ordered ScGa0.5Al0.5O3 (R3), at 10 GPa / DFT (PBEsol) (remark: doubtful) / mean electron mass: 2.95 m_e
tantalum niobium oxide (TaNbO5) (Pmm2), under +1.8% shear between [010] and [100] / DFT (PBEsol) / mean distance to the nearest neighbour: 1.885 Å / shortest distance from Ta to its first shell of neighbours: 1.867 Å / longest distance from Ta to its first shell of neighbours: 2.188 Å
In4Ga2P3As3 (Cm) / PET-MAD-S 1.6 (machine-learned potential) / volume: 25.1 Å³/atom
ordered Ta0.25Nb0.75P (C2) / DFT (PBEsol) / lowest optical phonon at the zone centre (negative if imaginary): 141.0 cm⁻¹
BiSbSe2Te (R3m), under uniaxial strain of +1% in the [1-100] direction / HSE06@PBE (remark: doubtful: the step to a band edge, which was taken from another method's bands, may not hold here) / theoretical band gap: 0.00 eV; vs experiment: unstrained BiSbSe2Te (tetradymite solid solution, R-3m): band gap = 0.3 eV (77 K, scanning tunneling spectroscopy)
zirconium tin oxide (ZrSnO4) (C2), lattice fixed to that of GeSnO4 / DFT (PBEsol) / mean electron mass: 0.70 m_e
AuCuSb (Pmm2), -1.5% biaxial strain in the (001) plane / DFT (PBEsol) / density of states within about 0.2 eV of the Fermi level: 0.383 states/eV per atom / energy relative to the unstrained cell: 1.417 meV/atom / mean in-plane stress, positive in tension: -0.748 GPa
ordered Zr0.5Ti0.5O2 (Cmmm), (001)-plane biaxial strain: -0.5% / rigid-ion Morse (force field) / energy relative to the unstrained cell: 0.851 meV/atom / mean in-plane stress, positive in tension: -2.367 GPa
potassium titanium tantalum oxide (KTi2TaO6) (P4mm), lattice fixed to that of KSc2TaO6 / HSEsol / theoretical band gap: 0.00 eV
lanthanum yttrium oxide (La3YO6) (P3m1), (0001)-plane biaxial strain: +1% / PET-MAD-S 1.6 (machine-learned potential) / energy relative to the unstrained cell: 2.332 meV/atom / mean in-plane stress, positive in tension: 2.362 GPa
ordered Ga0.5Al0.5P (Pmc2_1), under uniaxial strain of +2.4% in the [001] direction / DFT (PBEsol) (remark: without LO-TO splitting) / top optical phonon: 428 cm-1
hafnium tin sulfide (HfSn3S8) (P4/mmm), at 5 GPa / DFT (r2SCAN) / theoretical band gap: 0.00 eV
ordered YGa0.5Al0.5O3 (P-6m2) / DFT (PBEsol) / bulk modulus: 179 GPa
titanium(IV) oxide (anatase) / GFN1-xTB (tight binding) / volume: 10.2 Å³/atom; vs experiment: volume = 11.36 Å³/atom (diffraction)
hexagonal close-packed thulium, under uniaxial strain of -2% in the [11-20] direction / DFT (PBE) / net moment: 1.14 μB/atom; vs experiment: unstrained Tm (P63/mmc): saturation moment per atom = 7.14 μB (low-temperature saturation magnetization)
calcium thioaluminate (Fd-3m) / DFT (PBEsol) / energy of formation: -1.29 eV/atom
NaLiTaNbO6 (R3) / MACE-MPA-0 (machine-learned potential) / energy of formation: -2.71 eV/atom
ordered AgCl0.5Br0.5 (R-3m), (0001)-plane biaxial strain: -1.5% / DFT (PBE) / volume: 23.2 Å³/atom
rhodium selenide (Rh2Se3) (R-3c), at 1.5 GPa / DFT (r2SCAN) / volume: 18.8 Å³/atom
CsCl-type caesium hydride, under +1.5% shear between [110] and [001] / DFT (PBE) (remark: without LO-TO splitting) / top optical phonon: 303 cm-1
rubidium manganese iron fluoride (Rb2MnFeF6) (P4/mmm) / PBE+U / largest spin moment on one atom: 4.660 μB
GeSi3C3Sn (C2), +4.5% biaxial strain in the (001) plane, other dimensions held / PET-OMAD-S (machine-learned potential) / energy relative to the unstrained cell: 53.68 meV/atom / mean in-plane stress, positive in tension: 12.52 GPa
iridium monosilicide (P2_13) / DFT (LDA) / volume: 13.1 Å³/atom; vs experiment: IrSi (Pnma): volume = 13.99 Å³/atom (diffraction)
tetragonal silver indium disulfide / DFT (PBEsol) / volume: 23.9 Å³/atom; vs experiment: volume = 24.16 Å³/atom (diffraction)
magnesium monoxide / DFT (LDA) / mean electron mass: 0.35 m_e
ordered InP0.4Sb0.6 (I-4m2) / SevenNet-0 (machine-learned potential) / elastic constant C44: 14.84 GPa / Poisson's ratio (Hill average): 0.359 / Vickers hardness (empirical estimate): 1.897 GPa / longitudinal speed of sound in a polycrystal: 3.328 km/s / transverse speed of sound in a polycrystal: 1.562 km/s / elastic Debye temperature: 164.4 K
hafnium niobium titanium oxide (HfNbTi2O8) (Pmmm), (001)-plane biaxial strain: -2.4% / DFT (PBEsol) / volume: 10.8 Å³/atom
zirconium tantalum niobium nitride (ZrTaNb4N6) (C2/m) / PET-OMat-S (machine-learned potential) / energy of formation: -1.10 eV/atom
Sn4SeTe3 (P4/mmm) / LAK (remark: doubtful: it includes the strain energy of another functional's geometry) / energy of formation: -0.15 eV/atom
tin lead silicide (Sn2Pb3Si3) (Pm) / PET-OMat-S (machine-learned potential) (remark: doubtful: it relaxed to a cell whose proportions differ from the given one's by over 8%) / lowest optical phonon at the zone centre (negative if imaginary): 15.52 cm⁻¹
barium yttrium silver oxide (BaYAg2O5) (P4/mmm), lattice fixed to that of BaYCu2O5 / DFT (PBE) / theoretical band gap: 0.00 eV
diopside (calcium magnesium disilicate), (001)-plane biaxial strain: -2% / DFT (r2SCAN) / volume: 10.6 Å³/atom; vs experiment: unstrained CaMgSi2O6 (C2/c): volume = 10.97 Å³/atom (diffraction)